Within SevenNet-0 (machine-learned potential), a Br atom occupying a Te lattice site (site 1 of 3) in WMoSeTe3 (Pmm2) (substitution level 1/12) (remark: doubtful: it includes the strain energy of another functional's geometry) is found to have an energy of substitution of 0.17 eV.

PtPd2Te3Se3 (P3m1) was studied in PET-OMat-S (machine-learned potential), where its shear modulus (VRH average) equals 25.37 GPa, its isotropic Young's modulus in the Voigt–Reuss–Hill (VRH) scheme equals 65.83 GPa, its elastic constant C11 equals 124.9 GPa, its elastic constant C12 equals 47.23 GPa, its elastic constant C13 equals 33.64 GPa and its elastic constant C33 equals 55.22 GPa.

Within PET-MAD-S 1.6 (machine-learned potential), NiSe4S2F2 (Cm) (remark: doubtful: it includes the strain energy of another functional's geometry) is found to have a formation energy referenced to the P-1 phases of NiS6F2 and NiSe6F2 of 14.43 meV per atom.

Zr substituting for U in UAs (Fm-3m) (1 in 16) was studied in rVV10, where its DOS within ~0.4 eV of E_F equals 2.471 states/eV per atom, its near-E_F spin polarization equals 75.35 %, its total spin magnetic moment of the cell equals 37.56 μ_B and its highest spin moment of any atom equals 2.157 μ_B.

A Se atom occupying a P lattice site in CeRu2P2 (I4/mmm) (substitution level 1/10) was studied in DFT-PBEsol, where its energy of substitution equals 1.48 eV.

Within DFT-PBEsol, La5Ga2 (C2/c) (remark: without LO-TO splitting) is found to have a highest phonon wavenumber at q = 0 (without LO–TO splitting) of 149 cm^-1.

A Pb atom occupying a Sn lattice site in Ti2SnN (P6_3/mmc) (substitution level 1/8) was studied in DFT-PBEsol, where its DOS within ~0.4 eV of E_F equals 0.639 states/eV per atom.

A (001) slab of Nb2O2F3 (C2/c) (10.7 Å thin film) was studied in DFT-HSE06, where its EA equals 3.37 eV.

Within DFT-HSE06, Sc2Zr2SeS5 (Pm) is found to have a V/N of 22.2 A^3/atom.

Neutral Al on the As site (next to 4 Al) in InAl4P2As3 (I-4m2) (30-atom simulation cell) was studied in DFT-r2SCAN, where its total spin magnetic moment of the cell equals 2 μ_B and its highest spin moment of any atom equals 0.369 μ_B.

Within PET-OMAD-S (machine-learned potential), LaCu2GaGe (P4/nmm) is found to have a shear modulus (VRH average) of 39.04 GPa, an isotropic Young's modulus in the Voigt–Reuss–Hill (VRH) scheme of 102.2 GPa, an elastic constant C11 of 140.9 GPa, an elastic constant C12 of 54.67 GPa, an elastic constant C13 of 72.20 GPa and an elastic constant C33 of 123.1 GPa.

trirutile-type magnesium ditantalate was studied in HISS, where its calculated largest gap near E_F equals 5.288 eV and its calculated energy of the lowest unoccupied state relative to the highest occupied state equals 5.288 eV. Experimentally, it has a band gap of 4.28 eV (absorption edge in optical transmission).

A (110) slab of La3AuS6 (P-1) (7.1 Å thin film) was studied in PBEsol+D3, where its calculated minimum direct energy gap equals 0.697 eV.

Within DFT-PBEsol, a Cu atom occupying a Zn lattice site in AgZn2Ga (P4/mmm) (substitution level 1/16) (remark: doubtful) is found to have an energy of substitution of -0.18 eV.

The (110) surface of BeGeAs2 (I-42d) (15.3 Å film) was studied in DFT (LDA), where its EA equals 4.94 eV.

A neutral Ge vacancy in SrPdRuGe2 (I-4m2) (25-atom simulation cell) was studied in SCAN, where its DOS within ~0.4 eV of E_F equals 0.442 states/eV per atom.

A (010) slab of TaRuSi (P2_1/m) (7.4 Å thin film) was studied in DFT-HSE06 (remark: doubtful: it includes the strain energy of another functional's geometry), where its surface energy per unit area equals 2.98 J m-2.

Within r2SCAN+D3(BJ), a neutral Cl vacancy in TiClI2 (Cmcm) (32-atom simulation cell) is found to have a highest spin moment of any atom of 1.037 μ_B.

4H-zinc(II) sulfide was studied in optB88-vdW, where its calculated largest gap near E_F equals 2.107 eV and its calculated energy of the lowest unoccupied state relative to the highest occupied state equals 2.107 eV. Experiment gives ZnS (P63mc) a band gap of 3.85 eV (4H).

A neutral Au vacancy (3-fold site) in Au4InP10 (R3m) (30-site supercell, all Δμ = 0 relative to the elemental phases) was studied in DFT-HSE06 (remark: doubtful: it includes the strain energy of another functional's geometry), where its formation energy equals 1.68 eV.

A (100) slab of BaSrSi (Pnma) (12.6 Å thin film) was studied in DFT-PBEsol, where its EA equals 1.74 eV.

Within DFT-r2SCAN, V substituting for Hf in HfTaB4 (P6/mmm) (1 in 4) (remark: doubtful) is found to have a total spin magnetic moment of the cell of 1.548 μ_B and a highest spin moment of any atom of 1.360 μ_B.

Within SOGGA, a neutral Te vacancy (5-fold site) in YTe2 (P4/nmm) (24-atom simulation cell) is found to have a DOS within ~0.4 eV of E_F of 0.366 states/eV per atom.

Mn3Se4Te2 (P3m1) was studied in r2SCAN+rVV10, where its a-axis length equals 3.671 Å and its lattice constant c equals 17.42 Å.